DFT (PBEsol) run on CuAu-ordered Ga2PAs (space group P-4m2) finished: theoretical widest gap near the Fermi level = 1.038 eV, theoretical gap between filled and empty levels = 1.038 eV [measured: Ga2PAs (alloy, F-43m): band gap = 2.0 eV (300 K)]
hybrid DFT (HSE06) run on CrPb2O5 (space group C2/m), neutral O vacancy (V_{O}) (site 3 of 4), 32-atom simulation cell (remark: doubtful) finished: theoretical widest gap near the Fermi level = 2.083 eV [measured: CrPb2O5 (C2/m): band gap = 2.4 eV (film, spectral photoconductivity)]